Computed values

## Cd4HgS4Se [Cm]
PET-MAD-S 1.6+D3(BJ) (machine-learned potential) results
cell volume per atom: 25.8 Å^3/atom

## Cr2CoGe [F-43m]
MACE-MPA-0 (machine-learned potential) results
cell volume per atom: 11.8 Å^3/atom

## CaIrAu [Imma]
PET-OMat-S (machine-learned potential) results
cell volume per atom: 19.6 Å^3/atom

## Rh4InSe8 [F-43m]
r2SCAN+D3(BJ)-ATM results
cell volume per atom: 22.6 Å^3/atom

## PdCu5Ag3 [Imm2]
MACE-MPA-0 (machine-learned potential) results
cell volume per atom: 14.5 Å^3/atom

## Sc3ZrO6 [P21/m]
r2SCAN results
cell volume per atom: 11.1 Å^3/atom

## ordered AlP0.5Sb0.5 [I-42d]
PET-OMat-S (machine-learned potential) results
cell volume per atom: 25.0 Å^3/atom

## Al2InGaN4 [Cm]
SevenNet-l3i5+D3(BJ) (machine-learned potential) results
cell volume per atom: 11.9 Å^3/atom

## La2Ir2Au [P2/m]
r2SCAN results
cell volume per atom: 23.6 Å^3/atom

## Mg2Cd2Zn4Te3Se5 [Pm]
r2SCAN results
cell volume per atom: 27.4 Å^3/atom

## TiVPt6 [P4/mmm]
r2SCAN results
cell volume per atom: 15.0 Å^3/atom

## Zr5GaSn2 [I4/mcm]
r2SCAN results
cell volume per atom: 21.6 Å^3/atom

## Hf3Zr3In8 [Amm2]
r2SCAN results
cell volume per atom: 23.5 Å^3/atom

## Hf2Ni [I4/mcm]
PET-OMat-S (machine-learned potential) results
cell volume per atom: 17.8 Å^3/atom
measured: volume = 17.95 Å³/atom (diffraction)

## Ac2La4O8IBr [I4/mmm]
r2SCAN results
cell volume per atom: 21.3 Å^3/atom

## TaMnCo2 [Fm-3m]
PBEsol results
cell volume per atom: 12.7 Å^3/atom

## Li2BaAs2 [I4/mmm]
r2SCANh results
cell volume per atom: 21.9 Å^3/atom

## SrCa5O6 [C2/m]
MACE-MPA-0 (machine-learned potential) results
cell volume per atom: 14.7 Å^3/atom

## KScO2 [P6_3/mmc]
HSE06 results
cell volume per atom: 13.7 Å^3/atom

## In3GaSe3S [Pmc21]
PET-OMat-S+D3(BJ) (machine-learned potential) results
cell volume per atom: 27.5 Å^3/atom

## Ta4TiNb4 [Fmmm]
HSE06 results
cell volume per atom: 17.9 Å^3/atom

## Cd6Zn6S9TeSe2 [P31m]
Stillinger-Weber (force field) results
cell volume per atom: 23.4 Å^3/atom

## Ag5Au3 [Pmm2]
r2SCAN results
cell volume per atom: 17.4 Å^3/atom

## Mn4Fe2Pt2PdNi [I4mm]
PET-OMat-S (machine-learned potential) results
cell volume per atom: 13.7 Å^3/atom

## VIr8 [I4/mmm]
MACE-MPA-0 (machine-learned potential) results
cell volume per atom: 14.3 Å^3/atom

## NbSn2 [I4/mcm]
PBEsol results
cell volume per atom: 21.9 Å^3/atom
measured: NbSn2 (Fddd): volume = 22.19 Å³/atom (diffraction)

## Hf2ZrS5Te [P1]
PET-OMat-S+D3(BJ) (machine-learned potential) results
cell volume per atom: 23.3 Å^3/atom

## PdCuAg5Au [Fmm2]
EAM (force field) results
cell volume per atom: 16.1 Å^3/atom

## Sr2Ag2Zn [C2/m]
HISS results
cell volume per atom: 28.3 Å^3/atom

## BaCu2In [P63/mmc]
r2SCAN results
cell volume per atom: 25.2 Å^3/atom

## CaF2-type CoSi2
HSEsol results
cell volume per atom: 12.2 Å^3/atom
measured: volume = 12.87 Å³/atom (diffraction)

## PdN2O6 [P2_1/c]
r2SCAN+rVV10 results
cell volume per atom: 11.7 Å^3/atom